Crystal; Symmetry; Case; Theory; Remark; Result; experimental value
vulcanite CuTe; Pmmn; -; r2SCAN+D4; -; ΔE_f -0.06 eV per atom; formation enthalpy -23.5 kJ/mol, or -0.122 eV per atom (give or take 0.016, at 298 K, from the electromotive force of cells)
CaAg6Mg2Ge4O12; C2/m; -; DFT (r2SCAN); -; "modulus of rigidity (G) 57 GPa; E 148 GPa"; -
trigonal PbBiTe4; P-3m1; temperature: 600, bands: hse06, carriers: holes, doping: 19; r2SCAN's bands fitted to HSE06's (with spin-orbit coupling); -; HSE06 band gap of the underlying bands, including spin–orbit coupling 0.19 eV; -
Y2PaCo2; C2/c; -; DFT (PBEsol); -; "ρ 8.58 g/cc; density of states at the Fermi level 1.01 per eV per atom"; -
hexagonal Hf3InB4; P-6m2; -; DFT (r2SCAN); -; total magnetic moment per atom 0.00 Bohr magnetons per atom; -
tetragonal Sc3CoGa2Al9; P4/mmm; spin-orbit: if heavy; DFT (r2SCAN); -; "electrical resistivity due to phonon scattering at 300 K along the least resistive direction 10.74 μΩ·cm; ratio of the largest to the smallest principal resistivity 4.10; r2SCAN Ziman electron-phonon resistivity at 77 K, SOC-corrected where applicable 1.35 μΩ·cm; phonon-limited TCR at 300 K (r2SCAN, including any SOC correction) 0.399 % per K; r2SCAN Drude scattering time τ of electrons at 300 K, including any SOC correction 19.1 fs; unscreened plasma frequency (r2SCAN, spin-orbit corrected where applicable) 4.22 eV"; -
GePH; R3m; -; r2SCAN+rVV10, harmonic; relaxed again to a c axis 7% longer than its try's; "r2SCAN wavenumber of the lowest Γ-point optical phonon (negative when imaginary) 369 cm⁻¹; maximum Γ-point phonon frequency ω_max (r²SCAN, no non-analytic term correction) 2070 cm⁻¹; r2SCAN minimum phonon frequency ω_min over cell-doubling modes (< 0 if imaginary) 27 cm⁻¹; frequency of the most unstable phonon mode from r2SCAN (negative, or 0 if all modes are stable) 0 cm⁻¹; upper limit of the r2SCAN phonon spectrum 2084 cm⁻¹; mode-averaged phonon frequency ω_avg from the r2SCAN meta-GGA 514 cm⁻¹"; -
SC16 GaAs(100) surface; -; -; r2SCAN+rVV10; -; γ_surf 0.72 J/m²; GaAs (F-43m): surface energy 0.76 J/m² ((110) face, fracture surface energy)
monoclinic Zn2AuInTe4; Pc; temperature: 300, bands: hse06, carriers: electrons, doping: 19; strained cells' levels (r2SCAN, without spin-orbit coupling); -; electron DP constant 6.5 eV; -
cubic LuCoTe; F-43m; temperature: 300, bands: hse06, carriers: holes, doping: 19; r2SCAN's bands fitted to HSE06's (with spin-orbit coupling); -; HSE06 band gap of the underlying bands, including spin–orbit coupling 1.19 eV; -
monoclinic Al3BS6; P21; -; hybrid DFT (HSE06); -; calculated direct band gap 3.84 eV; -
bcc SF6; -; -; optB86b-vdW; -; total magnetic moment per atom 0.00 Bohr magnetons per atom; -
WSeS; P-6m2; -; r2SCAN+D4; -; "modulus of rigidity (G) 39 GPa; E 93 GPa"; -
tetragonal CaO2; I4/mmm; gap: own, wavelength: 589, thickness: 500; DFT (r2SCAN); -; "calculated absorption onset offset E_onset − E_g 0.29 eV; calculated Kane energy E_P of the lowest direct interband transition 0.00 eV; index of refraction n for 589 nm light 1.81; birefringence Δn at 589 nm 0.167"; refractive index 1.895 (tetragonal, at 589 nm)
trigonal AsP; P3m1; bands: hse06, direction: fastest, kelvin: 300, field: 100, length: 50; ensemble Monte Carlo (on r2SCAN's valleys corrected by HSE06); with couplings borrowed from higher states; "electron v_d,max 0.85 10⁷ cm/s; field E at which electron v_d reaches 90% of v_max 23 kV/cm; electron velocity roll-off from the peak field E_p to 2E_p 2 %; electron drift velocity v_d at E = 100 kV/cm 0.84 10⁷ cm/s; average electron energy at 100 kV/cm 0.388 eV; mean electron velocity over the first 50 nm of travel (E = 100 kV/cm) 1.63 10⁷ cm/s"; -
Sc4MgB4ON2; P3m1; -; DFT (r2SCAN); -; total magnetic moment per atom 0.00 Bohr magnetons per atom; -
rhombohedral Sr2Cd17; R-3m; -; DFT (r2SCAN); -; cell volume per atom 23.4 Å³/atom; -
rhombohedral KScTi2O6; R-3; -; PBE0; without LO-TO splitting; highest Γ-point phonon frequency 709 cm⁻¹; -
hexagonal Y4Sc3Mg; P-6m2; -; DFT (PBEsol); -; ΔE_f 0.07 eV per atom; -
orthorhombic KAlSb4; Pnma; -; r2SCAN+rVV10; -; cell volume per atom 32.8 Å³/atom; -
tetragonal AgZn2GaTe4; I-42m; -; DFT (r2SCAN); -; "ρ 5.74 g/cc; formation energy ΔE_cp relative to the most competing phases 5 meV atom⁻¹; cohesive energy of the solid 2.67 eV per atom"; -
monoclinic V3B7; C2/m; -; DFT (r2SCAN); -; "ρ 4.75 g/cc; cohesive energy of the solid 6.43 eV per atom; density of states at the Fermi level 0.256 per eV per atom"; -
trigonal LiTi8C7O2; P-3m1; -; DFT (r2SCAN); -; calculated E_g 0.00 eV; -
orthorhombic Y3Ge5; Fdd2; -; DFT (r2SCAN); -; bulk modulus K 78 GPa; -
Cu2HgSiS4; I-4; temperature: 600, bands: hse06, doping: 21; Boltzmann transport at a constant relaxation time (r2SCAN's bands fitted to HSE06's, with spin-orbit coupling); -; "(S²σ)_max for electron doping (CRTA, τ = 10 fs, T = 600 K) 5.1 μW/(cm K²); n-type PF_max (best axis, 600 K, τ = 10 fs) 5.4 μW/(cm K²); n-type PF_best/PF_worst at 600 K and the optimal doping for the best axis 1.2; thermoelectric power for 10²¹ holes/cm³ at 600 K assuming a constant relaxation time 200 uV/K; hole transport effective mass at 600 K and a carrier density of 10²¹ cm⁻³ 1.72 m0; Fermi surface complexity factor at a hole concentration of 10²¹ cm⁻³ and 600 K 4.7"; -
Ti2Co2SnSe; P-4m2; (100) surface, no spin; DFT (r2SCAN); may be polar; γ_surf 1.88 J/m²; -
orthorhombic Ba3Bi2O(150) surface; Cmcm; -; r2SCAN+rVV10; -; γ_surf 0.51 J/m²; -
rhombohedral Ba6CoSc2Ta3O18; R-3m; -; r2SCAN+rVV10; -; bulk modulus K 145 GPa; -
AgCd3; Fm-3m; -; DFT (r2SCAN); -; "v_F (rms) 17.01 10⁵ m/s; plasma energy along the a direction 8.43 eV; Drude plasma frequency for E ∥ b 8.43 eV; ħω_p,c 8.43 eV"; -
cubic Ba2AgP; Fm-3m; temperature: 600, bands: hse06, carriers: holes, doping: 19; AMSET without the carriers' screening of phonons (r2SCAN's bands fitted to HSE06's, with spin-orbit coupling); -; "S (AMSET, p = 10¹⁹ cm⁻³, T = 600 K) 442 uV/K; AMSET power factor S²σ at optimal hole doping at 600 K 95.7 μW/(cm K²); (S²σ)_max for hole doping along the highest-PF axis (AMSET, T = 600 K) 95.7 μW/(cm K²); AMSET p-type PF_best/PF_worst at 600 K and the optimal doping for the best axis 1.0; peak p-type ZT at 600 K with an assumed lattice thermal conductivity 1.61"; -
orthorhombic In2Ga3O6N; Imm2; -; DFT (r2SCAN); -; total magnetic moment per atom 0.00 Bohr magnetons per atom; -
orthorhombic CoGaAl2(130) surface; Cmcm; -; DFT (r2SCAN); -; γ_surf 1.40 J/m²; -